DFT results

With r2SCAN+D3(BJ), we obtain for NbW3S5Te3 (space group P3m1, #156) ((0001) plane strained biaxially by +1.5%) an out-of-plane strain normal to (0001) of -0.542 %. With PET-OMat-S (machine-learned potential), we obtain for CdHgSSe (space group Ima2, #46) a G_VRH of 15.52 GPa, a VRH-averaged elastic modulus E of 41.90 GPa, a highest Γ-point phonon frequency of the simulation cell of 252.3 1/cm, an energy relative to the ordered Pmm2 structure of -0.411 meV per atom, a Hill-averaged Poisson ratio of 0.350 and an aggregate compressional wave velocity VP of 3.294 km/s. Calculations on MgGa2Te4 (space group I422, #97) with r²SCAN yield a strong-absorption onset (α = 10 μm⁻¹) of 1.750 eV, an optical reflectivity at a wavelength of 589 nm of 39.97 %, a refractive index at 589 nm of 4.142, an extinction coefficient κ (λ = 589 nm) of 1.077, a refractive index at 193 nm of 1.369 and an extinction coefficient κ (λ = 193 nm) of 2.317. Calculations on Au2AgIn2Sn (space group R3m, #160) with r2SCAN+D3(BJ) yield a DOS within ~0.2 eV of EF of 0.344 states/eV per atom. With MS-PBEl, we obtain for ScWN3 (space group C2/m) (remark: doubtful: it includes the strain energy of another functional's geometry) a ΔEf of -0.77 eV/atom. Calculations on MnFe5Cd4 (space group P4/mmm, #123) with GGA-PBEsol (remark: doubtful) yield a DOS within ~0.2 eV of EF of 0.935 states/eV per atom, a MAE per atom (> 0 for easy axis) of -0.025 meV per atom, a magnetocrystalline anisotropy energy density (positive for an easy axis) of -0.277 MJ/m³, a G_VRH of 64.71 GPa, a VRH-averaged elastic modulus E of 167.7 GPa and a single-crystal elastic constant C11 of 292.0 GPa. With PET-OMat-S (machine-learned potential), we obtain for CrCo3 (space group Pm-3m, #221) an aggregate compressional wave velocity VP of 5.763 km/s, a polycrystalline shear wave velocity of 3.795 km/s and a Debye characteristic temperature from elastic data of 561.0 K. Calculations on CO2-III (at 2 gigapascals) with rev-vdW-DF2 yield a volume of 12.7 Å³/atom. Experiment gives CO2 (Pa-3) at ambient pressure a volume of 14.82 Å³/atom (150 K, diffraction). With r²SCAN, we obtain for Pb2GeMgTe4 (space group Cmmm, #65) a maximum distance from Pb to its first-shell neighbors of 3.153 Å. Calculations on HgCd6Se5Te2 (space group R3m) with TM (remark: doubtful: it includes the strain energy of another functional's geometry) yield a ΔEf of -0.41 eV/atom. Calculations on Co2Cu2Ni (space group P-1, #2) (ordering with P-1 symmetry, 61% of pairs unlike) with MACE-MPA-0 (machine-learned potential) yield a ΔEf of 0.10 eV/atom. With MACE-MPA-0+D3(BJ) (machine-learned potential), we obtain for C3H6NSb (space group C2/c, #15) a volume of 12.6 Å³/atom. Measurements on C3H6NSb (C2/c) find a volume of 12.48 Å³/atom (173 K, diffraction).